{"compound": "Ni5Pt3Ge3Si5", "space_group": "Pm", "method": "PBEsol", "volume [Å³/atom]": 13.5}
{"compound": "KI", "space_group": "Pm-3m", "experimental value": "KI (rocksalt, Fm-3m): band gap 6.0 eV", "method": "GW (G0W0@LDA)", "calculated direct gap E_g,dir [eV]": 5.464}
{"compound": "SnTe2", "space_group": "P-3m1", "system": "in the PtTe2 lattice", "method": "PBE+D3(BJ)", "remark": "without LO-TO splitting", "maximum zone-center phonon frequency (no LO-TO splitting) [1/cm]": 197}
{"compound": "GaZrSrSb", "space_group": "Amm2", "method": "PBE", "maximum first-shell bond length around zirconium [angstrom]": 2.971}
{"compound": "SnCuAg2", "space_group": "Pmn21", "system": "(100) in-plane biaxial strain of -0.8%", "method": "LDA", "density of states within about 0.2 eV of the Fermi energy [states/eV per atom]": 0.259}
{"compound": "VWS2Se2", "space_group": "P-6m2", "system": "uniaxially strained by -2% along [1-100]", "method": "LDA", "magnetization M [μB per atom]": 0.00}
{"compound": "Hg4S2SeTe", "space_group": "P1", "system": "P1 order with 50% unlike pairs", "method": "Stillinger-Weber (force field)", "volume [Å³/atom]": 27.8}
{"compound": "PbFCl-type ZrOS", "system": "uniaxially strained by +3% along [110]", "method": "PBEsol", "remark": "doubtful", "average electronic part of the relative permittivity": 10.50, "n_∞ (orientational average)": 3.240}
{"compound": "wurtzite SiGe", "space_group": "P63mc", "system": "-1.2% uniaxial strain along [0001]", "method": "Tersoff (force field)", "volume [Å³/atom]": 21.1}
{"compound": "GaIn2As3", "space_group": "I-4m2", "system": "(001) in-plane biaxial strain of +2.4%", "method": "PET-OMat-S (machine-learned potential)", "energy relative to the unstrained structure [meV per atom]": 7.105, "average in-plane stress (σ_xx + σ_yy)/2 (tensile > 0) [GPa]": 1.650}
{"compound": "Mg2GeO4", "space_group": "P-3m1", "system": "(0001) in-plane biaxial strain of -1%", "method": "r2SCAN", "directionally averaged hole effective mass (harmonic mean) [m0]": 5.802}
{"compound": "SnSiO4", "space_group": "Cmmm", "system": "(001) in-plane biaxial strain of +1%", "method": "PBEsol", "lowest zone-centre optic mode frequency (negative when imaginary) [1/cm]": 141.4, "average electronic part of the relative permittivity": 4.122}
{"compound": "CaB6", "space_group": "Pm-3m", "experimental value": "bulk modulus 170 GPa (powder, synchrotron XRD in a diamond anvil cell at room temperature)", "method": "PBE", "B_0 [GPa]": 150}
{"compound": "AlGa2ScO6", "space_group": "Cm", "method": "LDA", "G_VRH [GPa]": 74.61, "VRH Young's modulus [GPa]": 195.8, "ν (Hill average)": 0.312, "polycrystalline longitudinal sound velocity [km/s]": 7.475, "transverse elastic wave velocity in the polycrystal [km/s]": 3.908}
{"compound": "SnZrHf2O8", "space_group": "I-42m", "method": "r2SCAN", "calculated E_gap [eV]": 4.40}
{"compound": "In3PAs2", "space_group": "Imm2", "method": "PBE", "energy per atom referenced to the C2-ordered phase with 50% unlike pairs [meV per atom]": -0.042}
{"compound": "IrNi", "space_group": "R-3m", "method": "SevenNet-0 (machine-learned potential)", "volume [Å³/atom]": 12.9}
{"compound": "Zr3WRu2Si3", "space_group": "Amm2", "system": "+1.5% biaxial strain in the (100) plane", "method": "PBE", "density of states within about 0.2 eV of the Fermi energy [states/eV per atom]": 0.366, "energy relative to the unstrained structure [meV per atom]": 6.557, "average in-plane stress (σ_xx + σ_yy)/2 (tensile > 0) [GPa]": 4.264}
{"compound": "wurtzite ZnTe", "experimental value": "ZnTe (P63mc): band gap 2.3 eV (nanostructure, micro-photoluminescence of single nanowires at room temperature)", "method": "RPBE+D3", "calculated direct gap E_g,dir [eV]": 1.368}
{"compound": "ZnMgGe2O6", "space_group": "R3", "method": "PBEsol", "formation energy per atom [eV per atom]": -1.98}
{"compound": "Cu3Ti-type SnCu3", "experimental value": "volume 14.05 Å³/atom (diffraction)", "method": "PET-OMAD-S (machine-learned potential)", "volume [Å³/atom]": 13.8}
{"compound": "TiHfO4", "space_group": "I41md", "system": "(001) in-plane biaxial strain of +0.75%", "method": "PBE", "volume [Å³/atom]": 11.8}
{"compound": "orthorhombic NiGe", "system": "(001) in-plane biaxial strain of +1%", "method": "WC", "density of states within about 0.2 eV of the Fermi energy [states/eV per atom]": 0.303}
{"compound": "Pt3Co3Fe2", "space_group": "P4mm", "method": "PBE", "remark": "doubtful: it includes the strain energy of another functional's geometry", "formation energy per atom [eV per atom]": -0.10}
{"compound": "K4SnS4", "space_group": "P-43m", "system": "-1.5% biaxial strain in the (001) plane", "method": "PBE", "remark": "doubtful", "directionally averaged hole effective mass (harmonic mean) [m0]": 6.088}
{"compound": "Cs3Rb3O2Br2", "space_group": "Fmmm", "system": "+1.5% biaxial strain in the (001) plane", "method": "PBE+D3", "calculated direct gap E_g,dir [eV]": 0.180}
{"compound": "LiMoN2", "space_group": "R3m", "system": "-1% biaxial strain in the (10-10) plane", "method": "SevenNet-l3i5 (machine-learned potential)", "energy relative to the unstrained structure [meV per atom]": -2.039, "average in-plane stress (σ_xx + σ_yy)/2 (tensile > 0) [GPa]": -2.559}
{"compound": "NbTaAsP", "space_group": "Cm", "system": "(010) in-plane biaxial strain of -2.25%", "method": "r2SCAN", "density of states within about 0.2 eV of the Fermi energy [states/eV per atom]": 0.138}
{"compound": "Ti3HfO8", "space_group": "Cmmm", "method": "PBE+U", "remark": "doubtful", "electron effective mass m* [m0]": 0.92}
{"compound": "Cu2STe", "space_group": "Cm", "method": "r2SCAN", "remark": "doubtful: it includes the strain energy of another functional's geometry", "formation energy per atom [eV per atom]": -0.16}
{"compound": "ZnCdMg2Se4", "space_group": "P4/mmm", "system": "(110) in-plane biaxial strain of -2.25%", "method": "PBEsol", "remark": "doubtful", "density of states within about 0.2 eV of the Fermi energy [states/eV per atom]": 0.112}
{"compound": "NiPtSi2", "space_group": "Pmn21", "method": "PBEsol", "a [angstrom]": 3.499, "cell parameter along the b axis [angstrom]": 5.340, "lattice constant c [angstrom]": 5.755, "ρ_calc [g/cm³]": 9.572, "⟨d_NN⟩ [angstrom]": 2.345, "shortest bond length from Ni to its first coordination sphere [angstrom]": 2.348}